Computed values

PBEsol run on Fe5Ga (C2/m), (010) surface, 8.0 Å film finished: DOS near E_F (about ±0.2 eV) = 0.874 states/eV per atom, spin polarization near the Fermi level = -19.41 %, largest local spin magnetic moment μ_spin = 2.559 Bohr magnetons
r2SCAN run on Sc5CNCl7 (#8), intermediate pair configuration finished: d_min(N–N) = 3.498 Å
HSE06 run on scheelite-type scandium vanadate (#88), Sb on the Sc site (Sb_Sc), 1 in every 4 substituted finished: unit-cell edge length a = 4.893 Å, c lattice constant = 10.88 Å, average distance from the dopant site to its 8 nearest neighbors = 2.369 Å, relative change in volume per atom = 4.577 %
LDA run on CdI2-type CaI2 (P-3m1), sheet, 4 layers finished: ionization potential = 6.78 eV
PBEsol run on MgCd3PdPtCu6 (#160) finished: enthalpy of formation = -0.18 eV atom⁻¹
SevenNet-l3i5 (machine-learned potential) run on ordered Ge0.375Sn0.625 (#121) finished: enthalpy of formation = 0.02 eV atom⁻¹
SOGGA run on (100) Na3AuO2 surface (#136), 4.8 Å thin film (remark: doubtful: it includes the strain energy of another functional's geometry) finished: specific surface energy = 0.51 J m⁻²
HSE06 run on W5S7Se3, N substituting for S (site 3 of 7) in a sheet, 1 in 14 (remark: doubtful) finished: E_vac − E_F = 5.43 eV
HSE06 run on (111) Co3Ni surface (#221), 4.0 Å thin film (remark: doubtful: the cells may be in different spin or electronic states, so their differences needn't come from the stated change) finished: E_vac − E_F = 4.40 eV
PBEsol run on CaPdIn4 (#11), neutral Pd-site vacancy (VPd), 24 atoms per supercell, pure elements as reference finished: defect formation enthalpy ΔH_f = 1.66 eV
HSE06 run on Ni2CuAl2 (#160) finished: DOS near E_F (about ±0.4 eV) = 0.327 states/eV per atom
vdW-DF-C09 run on HfNb2Ge, (001)-oriented film, thickness ≈ 8 Å, indices referred to the ordered cell, V substituted for the outermost Nb finished: DOS near E_F (about ±0.2 eV) = 1.025 states/eV per atom
SevenNet-l3i5+D3(BJ) (machine-learned potential) run on ScSiSe3, Tl on the Si site (TlSi) in a sheet, 1 in every 8 substituted finished: substitution energy E_sub = 1.37 eV
PBEsol run on Na2CdPbO4 (#10), neutral Na-site vacancy (VNa) (site 1 of 2), 32-site supercell finished: calculated maximum gap around the Fermi energy = 0.389 eV, calculated highest occupied to lowest unoccupied eigenvalue gap = 0.000 eV
HSE06 run on CuTa2O6 (Imm2) finished: unit-cell edge length a = 5.632 Å, lattice constant b = 7.434 Å, c lattice constant = 5.193 Å, crystallographic density D_x = 7.964 g cm⁻³, average nearest-neighbor distance ⟨d_NN⟩ = 1.947 Å, min. internuclear distance = 1.916 Å
r2SCAN run on MgSc6HfN8 (C2/m), neutral N vacancy (next to 1 Mg and 5 Sc), 48-atom cell, from the pure elements finished: defect formation enthalpy ΔH_f = 3.76 eV
HSE06 run on RbK5AsBi (#187) finished: enthalpy of formation = -0.36 eV atom⁻¹
MS-B86bl run on Ti5TaCo6, (010) film, about 12 Å thick ({110} on the underlying cubic axes), with Pt for the outermost Co finished: calculated band gap = 0.00 eV
vdW-DF-cx run on ordered Ca3Sn0.5Si0.25Ge0.25O (#25) (remark: doubtful: it includes the strain energy of another functional's geometry) finished: formation energy referenced to the Pmma phases of Ca6SnGeO2 and Ca6SnSiO2 = -0.049 meV atom⁻¹
r2SCAN run on Ag5Al4 (#139) finished: DOS near E_F (about ±0.4 eV) = 0.248 states/eV per atom
HISS run on (101) Rh2CuAl3 surface (#123), 11.2 Å thin film finished: DOS near E_F (about ±0.2 eV) = 0.257 states/eV per atom
LAK run on Pb5SnS6 (#10) finished: calculated band gap = 0.64 eV
LDA+U run on orthorhombic copper germanate (#51), 2D form, 1-layer slab (remark: not the ground state) finished: ionization potential = 7.14 eV
PET-OMat-S (machine-learned potential) run on TiPd3Zn2 (P4/mmm) finished: bulk modulus B = 141 GPa
r2SCAN+SOC run on Zr3Nb4N7 (#8), neutral Zr-site vacancy (VZr) (site 1 of 3), 42-site supercell finished: DOS near E_F (about ±0.4 eV) = 0.228 states/eV per atom
r2SCAN run on ordered Y4Ge2.5Sn0.5 (#82), Al on the Ge site (AlGe) (site 1 of 2), 5% Al doping finished: DOS near E_F (about ±0.4 eV) = 0.257 states/eV per atom
SOGGA run on PbSn3Te4 (Cmmm), Cl substituting for Te (next to 2 Pb and 4 Sn), 1 in 16 finished: substitution energy E_sub = -0.19 eV
r2SCAN+D3(BJ)-ATM run on Hf3S3Se2Te (#156), As on the Te site (AsTe), 1 in every 4 substituted finished: DOS near E_F (about ±0.4 eV) = 0.100 states/eV per atom
r2SCAN+D3(BJ)-ATM run on H6AlO4I (#15), S on the I site (SI), 1 in every 4 substituted finished: total spin moment per cell = 1 Bohr magnetons, largest local spin magnetic moment μ_spin = 0.606 Bohr magnetons
r2SCAN run on NiFe (#160) finished: DOS near E_F (about ±0.4 eV) = 0.859 states/eV per atom, spin polarization near the Fermi level = -68.29 %, largest local spin magnetic moment μ_spin = 2.925 Bohr magnetons; vs measured: NiFe (alloy, Fm-3m): ordered moment 2.6 μB (for Fe, neutron diffuse scattering)
HSE06 run on Th2N2Se (P-3m1), (11-20) surface, 4.0 Å film finished: specific surface energy = 1.07 J m⁻²
PBEsol run on IrCoPbO6 (#162) finished: DOS near E_F (about ±0.4 eV) = 0.685 states/eV per atom, spin polarization near the Fermi level = -15.17 %, largest local spin magnetic moment μ_spin = 0.467 Bohr magnetons